compound	space group	system	functional	remark	result	measured
Al2Eu2GeS7	P-42_1m, No. 113	-	PBE+U	-	total magnetic moment per atom 1.17 μ_B/atom	-
IrCoNiAl	F-43m	-	PET-OMat-S (machine-learned potential)	-	average volume per atom 12.5 Å^3/atom	-
GaISb	P-3m1, No. 164	on the lattice of GaBiI	rev-vdW-DF2	doubtful	mean density of states in a window of roughly ±0.2 eV centred on E_F 0.344 states/eV per atom	-
BrCs2I	Fm-3m, No. 225	+0.8% biaxial strain in the (001) plane	SevenNet-0 (machine-learned potential)	-	min. optical phonon freq. at Γ (imag. as negative) -30.55 1/cm	-
WS2	P63/mmc	+2.4% biaxial strain in the (0001) plane	PBE+D3(BJ)	without LO-TO splitting	highest-frequency Γ mode without LO–TO splitting 427 1/cm	unstrained WS2 (P63/mmc): highest zone-centre phonon 438.3 cm⁻¹ (powder, 300 K, infrared reflectance)
BO4Sb	P3_121, No. 152	-	PBEsol	-	average volume per atom 11.5 Å^3/atom	-
CSiSnTi	Pmm2, No. 25	-	PBE	-	total magnetic moment per atom 0.30 μ_B/atom	-
BaHfO6SnSr	P4_2/m, No. 84	-	HSE06@PBE	-	calculated band gap 5.87 eV	-
Co7Ru	Cmm2, No. 35	-	LAK	-	total magnetic moment per atom 1.74 μ_B/atom	-
BaHf2O6Sr	P4/mmm, No. 123	-2.4% uniaxial strain along [001]	PBEsol	-	strain energy 9.365 meV atom⁻¹; uniaxial stress (+ tensile, − compressive) -9.029 GPa	-
F4LaRb	R-3m, No. 166	-	optB88-vdW	doubtful	direction-averaged hole mass m_h (harmonic mean) 4.629 m₀	-
S2SeTeTi2	P3m1, No. 156	-	PBE	-	mean density of states in a window of roughly ±0.2 eV centred on E_F 0.474 states/eV per atom	-
PbSnO2S	P4/mmm	-	LAK	-	average volume per atom 17.3 Å^3/atom	-
hexagonal La2O3	P-3m1, No. 164	-	r2SCAN	-	E − E(Ia-3) -1.67 meV atom⁻¹	-
MoO2S2W	P-6m2, No. 187	-1% biaxial strain in the (0001) plane	PBE+D3(BJ)	-	average volume per atom 14.1 Å^3/atom	-
HgMnS2	Cm, No. 8	-1.6% biaxial strain in the (001) plane	PBE	-	average volume per atom 23.4 Å^3/atom	-
AsBiNa6	P-6m2, No. 187	-	PBEsol	without LO-TO splitting	highest-frequency Γ mode without LO–TO splitting 207 1/cm	-
As2S3	C2/m, No. 12	-	PET-OMAD-S+D3(BJ) (machine-learned potential)	-	average volume per atom 19.0 Å^3/atom	As2S3 (P21/c): volume 23.38 Å³/atom (diffraction)
AgCl6Cs2Y	Fm-3m, No. 225	-	AM05	-	average volume per atom 30.6 Å^3/atom	-
PbS2Se2W	P2/m, No. 10	-	rev-vdW-DF2	-	shortest W nearest-neighbour distance 2.422 Å; longest W–X distance (X = first-shell neighbor) 2.512 Å	-
O6Pb2SnTi	Pmm2, No. 25	-1.5% biaxial strain in the (001) plane	PBEsol	-	calculated minimum vertical band gap 2.121 eV	-
CHf2N2Zr2	R3m, No. 160	+0.75% biaxial strain in the (0001) plane	SevenNet-l3i5 (machine-learned potential)	-	strain energy 1.899 meV atom⁻¹; mean in-plane stress (negative in compression) 2.862 GPa	-
CrO6W	P4/mmm, No. 123	-2% biaxial strain in the (001) plane	PBE	-	mean in-plane stress (negative in compression) -12.80 GPa	-
BaBi2Mn2	I4/mmm, No. 139	+1.2% biaxial strain in the (100) plane	PBEsol	doubtful: the gap is so narrow that the bands may be crossed or inverted	calculated band gap 0.07 eV	-
Al2Ga3InP6	R3, No. 146	+1% uniaxial strain along [1-100]	PET-MAD-S 1.6+D3(BJ) (machine-learned potential)	-	average volume per atom 21.0 Å^3/atom	-
InGa3Al2N6	Cm	+1% uniaxial strain along [010]	PBEsol	-	cell length a 11.80 Å; lattice parameter b 3.241 Å; unit-cell parameter c 7.635 Å; mass density 5.444 g/cc; avg. NN distance r_NN 1.934 Å; shortest Al nearest-neighbour distance 1.898 Å	-
IrMnO4	Cmmm, No. 65	-	PET-OMat-S (machine-learned potential)	not the ground state	shear modulus (VRH average) 61.12 GPa; Young's modulus E in the Hill approximation 157.3 GPa	-
AlBN2	R3m, No. 160	-	PBEsol	-	mean electronic dielectric constant ε_∞ 4.904; n_avg (long-wavelength limit, mean over directions) 2.215; n_e − n_o -0.020	-
K2O2Sn	Immm, No. 71	-	PBEsol	-	mass density 3.765 g/cc; avg. NN distance r_NN 2.423 Å; cell length a 3.431 Å; lattice parameter b 5.300 Å; unit-cell parameter c 11.10 Å; ⟨d_NN⟩ (Sn site, 4-fold coordination) 2.233 Å	-
zincblende InP	F-43m, No. 216	-	r2SCAN	-	average volume per atom 25.7 Å^3/atom	volume 25.27 Å³/atom (diffraction)
thortveitite-type As2Cd2O7	C2/m, No. 12	-	PBEsol	-	mass density 5.354 g/cc; avg. NN distance r_NN 1.789 Å; cell length a 6.970 Å; lattice parameter b 9.060 Å; unit-cell parameter c 4.882 Å; conventional unit-cell parameter β 101.7 degrees	a = 6.945, b = 9.037, c = 4.853 Å (X-ray diffraction, on the paper's own axes)
LiSbSe2	Pmmm	-	PBE	-	energy per atom referenced to the I41/amd atomic arrangement 48.73 meV atom⁻¹	-